Benchmark for Cs2KU2Si4O14 (Cmmm)

### Volume
| source | value | notes |
|---|---|---|
| experiment | 16.42 Å³/atom | 296 K, diffraction |
| r²SCAN | 16.49 Å³/atom | calculated |